DFT results

crystal	space group	system	method	volume [Å³/atom]	measured
K2CoMnO4	I-4	-	DFT-r2SCAN	14.6	-
Sr2CuTiO5	P4mm	-	r2SCAN+U	13.2	-
VI2	R-3m	-	r2SCAN+rVV10	32.0	-
MnBe4Al	F-43m	-	DFT-r2SCAN	9.6	-
Na2PtH6	Fm-3m	-	DFT-PBE	11.1	-
NaFe4S4	P2/m	-	r2SCAN+rVV10	19.5	-
ScVNi2Sn2	P-4m2	-	DFT-PBE	17.9	-
YRhTe	F-43m	-	DFT-PBE	23.2	-
Pb2CoWO6	R3	-	DFT-PBE	13.1	-
Fe2CoZnC	P4/mmm	-	DFT-PBE	10.6	-
NiCoF6	R-3	-	r2SCAN+U	11.6	-
HgCl2	Pnma	-	r2SCAN+rVV10	26.4	volume = 27.37 Å³/atom (diffraction)
RuPS	P21/c	-	DFT-r2SCAN	15.0	-
Hf2TeO6	P21	-	DFT-r2SCAN	13.2	-
LiBi2SbO6	R3	-	r2SCAN+rVV10	12.9	-
V2CoB6	P6/mmm	-	DFT-PBE	7.6	-
SrMgP2Se6	P21	-	r2SCAN+rVV10	24.9	-
La3C14	C2/m	-	DFT-r2SCAN	12.1	-
LiGaSn2	C2221	nonmagnetic calculation	DFT-r2SCAN	25.7	-
HfCuGe	P63/mmc	nonmagnetic calculation	DFT-r2SCAN	15.8	-
Lu2O2(CN2)	P-3m1	-	DFT-r2SCAN	13.2	-
Ca(IO3)2	P-3	-	r2SCAN+rVV10	14.6	Ca(IO3)2 (P21/c): volume = 15.66 Å³/atom (diffraction)
Mn3Ni4Be2Tl	I4/mmm	-	r2SCAN+rVV10	12.7	-
Sr2Cu3Au	P6/mmm	-	DFT-r2SCAN	22.9	-